Simulation summary

| crystal | space group | case | theory | remark | result | measured |
|---|---|---|---|---|---|---|
| Hf5Ru4Co (110) | P4/mmm, no. 123 | film 6.8 angstroms in thickness | HSE06 | - | work function 4.41 eV | - |
| CsCl-type RhIn | Pm-3m | Ge substituting for In, 1 in 16 | LDA | - | density of states within about 0.4 eV of the Fermi level 0.560 states/eV per atom | - |
| rock-salt PuTe (110) | - | film 8.7 angstroms in thickness | PBEsol | - | work function 3.25 eV | - |
| Ti4Fe2PdPtSb4 | I-4, no. 82 | - | r2SCAN | doubtful | hole mass (harmonic mean over directions) 0.685 m_e | - |
| Au8Al | C2/m, no. 12 | neutral Au vacancy (VAu) (site 3 of 3), simulation box of 27 atoms | PBEsol | - | density of states within about 0.4 eV of the Fermi level 0.317 states/eV per atom | - |
| ZrSe2 | P-6m2, no. 187 | atomically thin sheet, 5 monolayers | LDA | doubtful: the gap is so narrow that the bands may be crossed or inverted | calculated band gap 0.04 eV | ZrSe2 (P-3m1): band gap = 1.1 eV (film, doped, 1 layer, 300 K, ARPES) |
| GeSi5 | P2, no. 3 | neutral Ge vacancy (VGe), 48-atom cell, Ge-rich growth conditions | r2SCAN | - | defect formation energy 3.95 eV | - |
| Mg2CuInS4 | I-42m | - | HSEsol | - | calculated band gap 2.38 eV | - |
| L12 Ni3Ge | Pm-3m, no. 221 | Si-on-Ni substitution (SiNi), 1 out of 24 | r2SCAN+rVV10+SOC | - | density of states within about 0.4 eV of the Fermi level 0.559 states/eV per atom | - |
| Rh2PdPtO4 | P2/m, no. 10 | - | PBEsol | - | volume 11.7 Å³/atom | - |
| NaAg2BiBr6 | R3, no. 146 | Pt-on-Na substitution (PtNa), 1 out of 4 | LDA | doubtful | net spin moment of the cell 0.247 μB; largest spin moment on one atom 0.148 μB | - |
| HgZn4SSe4 | R3m, no. 160 | P-on-Se substitution (PSe) (site 1 of 4), 1 out of 12 | HSE06 | doubtful: the k-mesh, or the interpolation on it, may be too coarse | calculated widest gap near the Fermi level 1.284 eV | - |
| Nb3W2Mo | P4mm | - | PET-OMAD-S (machine-learned potential) | - | elastic constant C44 60.18 GPa; Poisson's ratio (Hill average) 0.349; longitudinal speed of sound in a polycrystal 4.909 km/s; transverse speed of sound in a polycrystal 2.363 km/s; elastic Debye temperature 310.8 K | - |
| ScFe4As2 | P42/mnm | - | HISS | - | net moment 1.53 μB/atom | - |
| Ta3W2Mo | P2/m | - | MACE-MPA-0 (machine-learned potential) | - | shear modulus (Hill average) 92.82 GPa; Young's modulus (Hill average) 251.2 GPa; Poisson's ratio (Hill average) 0.353; longitudinal speed of sound in a polycrystal 5.007 km/s; transverse speed of sound in a polycrystal 2.385 km/s; elastic Debye temperature 310.2 K | - |
| Tl2Te3 | C2/c | (010) surface, 12.9 Å film | PBEsol | - | surface energy 0.25 J/m2 | - |